hexagonal MoTe2 (0001)/tetragonal CuBSe2 (101) heterointerface, lattice match 2 by r²SCAN+rVV10 with HSE06 band edges -> valence band offset ΔEv (positive if lower in CuBSe2) -0.278 eV, conduction band offset ΔEc (positive if lower in CuBSe2) -1.41 eV
trigonal MgBr2 (0001)/cubic Rb2S (111) heterointerface by r²SCAN+rVV10 with HSE06 band edges -> valence band offset ΔEv (positive if lower in Rb2S) -4.17 eV, conduction band offset ΔEc (positive if lower in Rb2S) -1.67 eV
Pm-3m LaZn(110) on P-4m2 CdZnTe2(100) [zincblende (110)] by r²SCAN+rVV10 -> shortest film–substrate distance 2.59 Å, interface dipole (ID) -1.09 eV
WAlGe in P3212 by r2SCAN -> B0 191 GPa
tetragonal CuMnAs (001)/half-Heusler LiAlSi (100) interface by r²SCAN+rVV10 (remark: this method failed a lab check: work of separation) -> work of separation 2.96 J/m2
Al0.9Er0.1O1.5/GaN gate stack by dielectric-dependent PBE0 (remark: a learned potential made the glass; 4f levels left out) -> theoretical insulator bandgap Eg 7.15 eV
Im-3m Li(110) on Pm-3m ScAl3(111) by r²SCAN+rVV10 -> work of separation 1.65 J/m2, shortest film–substrate distance 2.71 Å, contact potential difference -1.12 eV
double perovskite Ba2InNbO6 by G0W0@r²SCAN -> theoretical minimum direct gap minus fundamental gap from G0W0, excluding exciton binding 0.06 eV
cubic AuZn (100)/cubic CaO (100) interface, lattice match 2 by r²SCAN+rVV10 (remark: this method failed a lab check: work of separation) -> work of separation 1.14 J/m2
hexagonal LiO (0001)/tetragonal CuInS2 (101) interface by r²SCAN+rVV10 -> work of separation 0.610 J/m2, shortest film–substrate distance 2.14 Å, interface dipole (ID) -2.04 eV
P-3m1 CaI2(0001) on Pnma YF3(101) by r²SCAN+rVV10 with HSE06 band edges -> valence band offset ΔEv (positive if lower in YF3) 3.98 eV, conduction band offset ΔEc (positive if lower in YF3) -2.05 eV
cuprite Cu2O (110)/cubic NaBr (110) heterointerface by r²SCAN+rVV10 with HSE06 band edges -> valence band offset ΔEv (positive if lower in NaBr) 2.94 eV, conduction band offset ΔEc (positive if lower in NaBr) -0.447 eV
tetragonal FeF2 (001)/cubic SrSe (100) interface by r²SCAN+rVV10 -> work of separation 1.56 J/m2, shortest film–substrate distance 2.45 Å, interface dipole (ID) 0.589 eV
junction between AlSb and InP1−xSbx (x = 0.5), strained to GaSb (001) by HSE06 + SOC -> conduction band offset ΔEc (positive if lower in AlSb) -0.882 eV, valence band offset ΔEv (positive if lower in InP0.5Sb0.5) -0.0910 eV, theoretical Eg(AlSb) 1.46 eV, theoretical Eg(InP0.5Sb0.5) 0.483 eV
Al0.3125Ga0.6875P/AlAs0.3125P0.6875 on Al0.5625Ga0.4375P(001) by HSE06 + SOC -> conduction band offset ΔEc (positive if lower in Al0.3125Ga0.6875P) -0.384 eV, valence band offset ΔEv (positive if lower in AlAs0.3125P0.6875) 0.135 eV, theoretical Eg(Al0.3125Ga0.6875P) 2.22 eV, theoretical Eg(AlAs0.3125P0.6875) 1.97 eV
I41md NbAs(103) on Pnma Sr2Si(001) by r²SCAN+rVV10 with HSE06 band edges (remark: this method failed a lab check: a barrier's change between two metals on one substrate) -> Schottky barrier to the conduction band 0.389 eV, Schottky barrier to the valence band 0.403 eV
monoclinic Ni3Sn4 (100) contact to tetragonal MgSiAs2 (110) by r²SCAN+rVV10 with HSE06 band edges (remark: this method failed a lab check: a barrier's change between two metals on one substrate) -> Schottky barrier to the conduction band 0.951 eV, Schottky barrier to the valence band 0.806 eV
fcc Pb (111)/rhombohedral InSe (0001) interface by r²SCAN+rVV10 -> shortest film–substrate distance 3.44 Å, interface dipole (ID) -0.501 eV
I-42d AgAlS2(101) on P-421m BaTe3(001) by r²SCAN+rVV10 -> work of separation 0.542 J/m2, shortest film–substrate distance 2.73 Å, interface dipole (ID) 0.210 eV
tetragonal AgAuF4 (110)/cubic SrN2O6 (110) heterointerface by r²SCAN+rVV10 with HSE06 band edges -> valence band offset ΔEv (positive if lower in SrN2O6) 1.87 eV, conduction band offset ΔEc (positive if lower in SrN2O6) -1.61 eV
fcc Au (111)/rhombohedral KLaO2 (0001) interface by r²SCAN+rVV10 -> shortest film–substrate distance 3.37 Å, interface dipole (ID) 3.58 eV
a-SiO2/a-HfO2 (oxide layer: 75% Ti + 25% Sn) by r2SCAN (remark: a learned potential made the glass) -> change in threshold voltage -0.150 V, increase in stack thickness 2.55 Å, relative energy per cation (crystalline oxide = 0) 0.380 eV
zircon-type ZrSiO4 (100)/olivine-type Ca2GeO4 (101) heterointerface by r²SCAN+rVV10 with HSE06 band edges -> valence band offset ΔEv (positive if lower in Ca2GeO4) -0.165 eV, conduction band offset ΔEc (positive if lower in Ca2GeO4) 0.872 eV
I-42m Cu2WS4(001) on F-43m GaAs(100) by r²SCAN+rVV10 with HSE06 band edges -> valence band offset ΔEv (positive if lower in GaAs) -1.81 eV, conduction band offset ΔEc (positive if lower in GaAs) -0.814 eV
hexagonal Nb2AlC (0001) contact to orthorhombic CaSc2O4 (100) by r²SCAN+rVV10 with HSE06 band edges (remark: this method failed a lab check: a barrier's change between two metals on one substrate) -> Schottky barrier to the conduction band 2.01 eV, Schottky barrier to the valence band 3.18 eV
rhombohedral BaTiF6 (10-10)/monoclinic BiVO4 (010) interface by r²SCAN+rVV10 -> work of separation 0.515 J/m2, shortest film–substrate distance 2.51 Å, interface dipole (ID) -0.280 eV
Ruddlesden-Popper Ba2SnO4 in I4/mmm, (001) surface by r2SCAN -> ionization potential 3.84 eV
δ-NbN (100)/cubic TiC (100) interface by r²SCAN+rVV10 -> work of separation 4.05 J/m2, shortest film–substrate distance 2.18 Å, contact potential difference -1.27 eV
hexagonal Ti (10-10) contact to tetragonal CuBSe2 (110) by r²SCAN+rVV10 with HSE06 band edges (remark: this method failed a lab check: a barrier's change between two metals on one substrate) -> Schottky barrier to the conduction band 1.32 eV, Schottky barrier to the valence band 1.02 eV
Mo3Ag in contact with HfO2 by r2SCAN (remark: a learned potential made the glass; this method failed a lab check: effective work function on HfO₂) -> effective metal work function 3.86 eV
Ni2ScSbO6 in R3 by r2SCAN -> maximum local magnetic moment 1.61 Bohr magnetons, spontaneous magnetization 0.00 T, ferromagnetic stabilization energy relative to the lowest competing magnetic order -26 meV per magnetic atom [experiment: ordered moment 1.72 μB (for Ni, 4 K, neutron powder diffraction)]
cubic GaSb (110)/cubic Th3P4 (110) interface by r²SCAN+rVV10 -> work of separation 1.22 J/m2, shortest film–substrate distance 2.44 Å, interface dipole (ID) 0.340 eV